Compound & Space group & lab value & Theory & Result \\
\hline
brannerite-type zinc metavanadate & - & - & r²SCAN & electronic permittivity 5.62 \\
tetragonal Zr$_2$LuC$_2$N & No. 139 & - & r²SCAN & volume 13.1 Å³/atom \\
tetragonal OsCs$_2$ONI$_5$ & No. 107 & - & HSE06 & computed band gap 2.53 eV \\
Na2O2 & P-62m & - & GW (G0W0@r2SCAN) & computed band gap 5.90 eV \\
hexagonal molybdenum(IV) telluride & - & MoTe2 (P21/m): formation enthalpy = -84 kJ/mol (powder, 298.15 K, quoted from O'Hare and Hope) & vdW-DF-cx & formation energy -0.27 eV/atom \\
triclinic Au$_2$S$_3$O$_{12}$ & No. 2 & - & r2SCAN+rVV10 & formation energy -0.92 eV/atom \\
orthorhombic BiSI (bismuth thioiodide) & No. 59 & BiSI (Pnma): smallest direct gap = 1.63 eV (room-temperature photoluminescence peak) & HSE06 & computed least direct gap 2.07 eV \\
hexagonal Ga$_3$Nb$_2$Zr$_3$B & No. 193 & - & a learned potential, quasi-harmonic to first order, on a structure that the potential relaxed and DFT didn't & thermal expansion along c at 300 K by a learned potential 5.0 10⁻⁶/K \\
monoclinic HgMoO$_4$ (mercuric molybdate) & No. 15 & volume = 13.58 Å³/atom (diffraction) & r2SCAN+D4 & volume 13.6 Å³/atom \\
triclinic Bi$_2$Te$_5$O$_{13}$ & No. 2 & - & r2SCAN+rVV10 & formation energy -1.21 eV/atom \\
monoclinic PtI$_4$ (platinic iodide) & No. 15 & - & HSE06 & computed least direct gap 1.00 eV \\
rhombohedral GaPtBa$_2$ & No. 160 & - & r²SCAN & largest atomic moment 0.06 μB; magnetisation 0.05 T; size of the spin polarisation at Fermi level 12 % \\
hexagonal NbThB$_4$ & No. 191 & - & PBEsol & density 9.38 g/cm³; states at Fermi level 0.45 per eV per atom \\
Ruddlesden–Popper Nb$_2$SrLi$_2$O$_7$ & No. 139 & - & a calculation of effective masses (r2SCAN on HSE06's structure, without spin-orbit coupling) & hole mass in the heaviest direction 7.04 mₑ; holes' distance to the next band at their edge 0.10 eV; electrons' least distance to the next band, among the states near their edge 0.07 eV; holes' least distance to the next band, among the states near their edge 0.00 eV \\
cubic caesium perchlorate & - & - & r²SCAN & magnetic moment 0.00 μB/atom \\
hexagonal Ag$_2$Ca & No. 194 & - & a learned potential, which relaxed it where DFT didn't & volume, as a learned potential alone relaxes it 21.70 Å³ per atom; formation energy, as a learned potential alone relaxes it -0.215 eV per atom; energy above rivals, as a learned potential alone relaxes it 6 meV per atom \\
rhombohedral Sc$_2$CBr$_2$ & No. 166 & - & r2SCAN+rVV10 & static dielectric constant 21.1 \\
monoclinic LaRa$_2$I$_2$Br$_5$ & No. 11 & - & HSE06 & computed band gap 3.93 eV \\
triclinic ZnC$_2$N$_3$ & No. 2 & - & optB86b-vdW & magnetic moment 0.00 μB/atom \\
orthorhombic PtPdBa$_2$ & No. 51 & - & r²SCAN & density 7.77 g/cm³; energy above competing phases -2 meV/atom; cohesive energy 4.21 eV/atom; states at Fermi level 0.26 per eV per atom \\
orthorhombic WBa$_3$O$_5$Cl$_2$ & No. 38 & - & r2SCAN+rVV10 & largest coupling of a longitudinal thickness vibration 6.7 %; largest longitudinal piezoelectric stress coefficient 0.64 C/m²; hydrostatic piezoelectric coefficient 6.5 pC/N; least principal strain coefficient in a field along the polar axis -1.7 pC/N \\
Na2MoO3S & P21/m & - & r2SCAN+rVV10 & magnetic moment 0.00 μB/atom \\
Ba2SnI6 & P-3 & - & HSE06 & computed least direct gap 3.14 eV \\
monoclinic V$_4$LiN$_5$ & No. 12 & - & PBEsol & volume 8.3 Å³/atom \\